compound, symmetry, case, method, calculated Eg^dir [eV], experiment
1T-HfS2, P-3m1, +1.5% shear strain between [1-100] and [11-20], rVV10, 1.796, -
HgCa₂O₃, R3̄m, on the lattice of Cd2HgO3, r2SCAN+D3(BJ)-ATM, 3.030, -
Se₂S, C2, -1.2% biaxial strain in the (010) plane, LMBJ, 2.167, -
MoY₂O₆, I4̄2m, -, B1WC, 5.275, -
SnCdLi₂S₄, I4̄2m, -, RS-DDH, 3.438, SnCdLi2S4 (Pmn21): optical gap 3.26 eV (diffuse-reflectance spectroscopy)
SnHfS₄, P3m1, +1.5% biaxial strain in the (0001) plane, PBE0-1/3, 3.849, -
InAl5As6, R3, -, GLLB-SC, 2.594, -
HZnOF, Pnma, +1.5% shear strain between [100] and [010], LDA, 2.503, -
NOClF₄, I4cm, at 3 GPa, HSE06+D3, 3.895, -
Ga₂SeTe₂, Cc, -1% biaxial strain in the (010) plane, sX-LDA, 1.628, "unstrained Ga2SeTe2 (defect zincblende with ordered vacancy planes, F-43m): band gap 1.22 eV (optical transmission and reflectance)"
cubic dicalcium stannide, Fm3̄m, "+2% uniaxial strain along [001], other dimensions held", TM, 0.625, "unstrained Ca2Sn (PbCl2 type, Pnma): band gap 0.9 eV"
Ba2SnGeO6, P21, -, HSE06, 4.494, -